AsCl5 (P-43m)
functional: r²SCAN+D4
E_form: -0.6 eV atom⁻¹

CeTeCl (P4/nmm)
functional: r²SCAN+rVV10
E_form: -2.2 eV atom⁻¹

LiMnAs (P4/nmm)
functional: r²SCAN+rVV10
largest local moment: 4.01 Bohr magnetons
magnetic polarization J: 0.00 T
magnetic energy difference ΔE = E_other − E_FM (lowest-energy other order): -435 meV per magnetic atom
expt.: ordered moment 3.72 μB (tetragonal, antiferromagnetic, for Mn, 1.6 K, neutron powder diffraction)

CaTiF6 (Fm-3m)
functional: PBE0
magnetization M: 0.0 Bohr magnetons per atom

UCu2Si2 (I4/mmm)
functional: r2SCAN meta-GGA
crystal density: 8.80 g/cc
energy relative to the most stable decomposition products: -72 meV per atom
cohesive energy (E_coh): 4.95 eV atom⁻¹
density of states at the Fermi level: 0.44 per eV per atom

La3MoN5 (I4/mcm)
functional: HSE06 hybrid DFT
calculated minimum vertical gap between the valence and conduction bands: 1.58 eV

La3AsO6 (P1)
functional: r2SCAN meta-GGA
crystal density: 6.04 g/cc
energy relative to the most stable decomposition products: 77 meV per atom
cohesive energy (E_coh): 6.27 eV atom⁻¹

Li5GeP3 (C2/m)
functional: r²SCAN+rVV10
volume: 16 Å³/atom